With LDA, we obtain for tetragonal AuMgRuZr [#99] a mean atomic volume of 16.7 Å^3/atom.
With PET-MAD-S 1.6+D3(BJ) (machine-learned potential), we obtain for rhombohedral Cl6GeHg [#148] a mean atomic volume of 22.9 Å^3/atom.
Calculations on trigonal Bi2Cd2Ra [#164] with PET-MAD-S 1.6 (machine-learned potential) yield a mean atomic volume of 36.4 Å^3/atom.
With r2SCAN, we obtain for rhombohedral aluminum carbide [#166] (-1% biaxial strain parallel to (10-10)) a mean atomic volume of 11.3 Å^3/atom. Experiment gives unstrained Al4C3 (R-3m) a volume of 11.42 Å³/atom (diffraction).